- Ge (Fmmm): PBE volume 19.4 Å³/atom [expt.: Ge (Fd-3m): volume 22.64 Å³/atom (298 K, diffraction)]
- CsSnI3 (Pnma): r2SCAN formation energy -1.06 eV/atom